1. bcc Fe [Im-3m, #229]: TPSS calculated band gap 0.0 eV [observed: band gap 0 eV (a metal, no gap)]
2. In2GaAlP4 [R3m, #160]: DFT (LDA) formation energy -0.3 eV/atom
3. L10 MnPd: DFT-PBE (remark: not the ground state) density 8.825 g/cm³, mean distance to the nearest neighbour 2.711 Å, lattice constant a 2.992 Å, lattice constant c 3.391 Å, mean distance from the Pd site to its 12 nearest neighbours 2.805 Å [observed: a = 2.877, c = 3.585 Å (diffraction)]
4. MgZn3O4 [C2/m, #12]: rigid-ion Morse (force field) lowest optical phonon at the zone centre (negative if imaginary) 153.3 cm⁻¹
5. Sb2Te3 [R-3m, #166]: SevenNet-l3i5+D3(BJ) (machine-learned potential) elastic constant C44 26.03 GPa
6. Ni4AuCuSn2 [R-3m], +1.5% biaxial strain in the (0001) plane: PW91 density of states within about 0.2 eV of the Fermi level 0.517 states/eV per atom
7. TaNbP2 [Imm2, #44], Imm2 ordering, 33% unlike pairs: DFT (r2SCAN) density 8.798 g/cm³, mean distance to the nearest neighbour 2.532 Å, lattice constant a 3.326 Å, lattice constant b 3.331 Å, lattice constant c 34.33 Å
8. WMoS4, two-dimensional crystal: DFT-PBEsol electron affinity 4.2 eV